Within r²SCAN, Y2LuAlO6 (yttrium lutetium aluminum oxide) [#148] (-1% biaxial strain in the (10-10) plane) is found to have a computed minimum direct band gap of 4.689 eV.
Within HSE, Sn2Si3Ge3 [#6] (+1% uniaxial strain along [001]) is found to have a computed minimum direct band gap of 0.515 eV.
Within HSE, TeO2 [#5] (-1.5% biaxial strain in the (100) plane) is found to have a computed minimum direct band gap of 4.399 eV. Experimentally, unstrained TeO2 (alpha-TeO2 (paratellurite), P41212) has a smallest direct gap of 3.79 eV (powder, diffuse reflectance spectroscopy).
NaYAs2O7 [#5] (+1% uniaxial strain along [100]) was studied in r²SCAN, where its computed minimum direct band gap equals 4.652 eV.
Within AM05, AlBN2 [#160] (-0.75% uniaxial strain along [0001]) is found to have a computed minimum direct band gap of 3.772 eV.
Within HSE, GaAl3PAs3 [#6] is found to have a computed minimum direct band gap of 2.116 eV.
Within r²SCAN, MgLiN (magnesium lithium nitride) [#131] is found to have a computed minimum direct band gap of 1.616 eV. When MgLiN (alloy, Fm-3m) is measured, the band gap is 3.2 eV (photoacoustic spectroscopy).
Within DD-r2SCANH, CdN6 (cadmium nitride) [#5] (+1.2% uniaxial strain along [100]) is found to have a computed minimum direct band gap of 4.972 eV.
Ga2SeS [#160] was studied in r2SCAN0, where its computed minimum direct band gap equals 3.154 eV.
CdAs2 (cadmium arsenide) [#98] (+0.8% uniaxial strain along [001]) was studied in HSE, where its computed minimum direct band gap equals 1.457 eV, its ΔE vs. the undeformed cell equals 0.369 meV atom⁻¹ and its uniaxial stress σ (positive in tension) equals 0.558 GPa.
Within vdW-DF-cx, Co2GeS4 [#121] is found to have a computed minimum direct band gap of 0.260 eV.
Within DSH+SOC, YInO3 (yttrium indium oxide) [#62] (+3% biaxial strain in the (001) plane) is found to have a computed minimum direct band gap of 5.112 eV.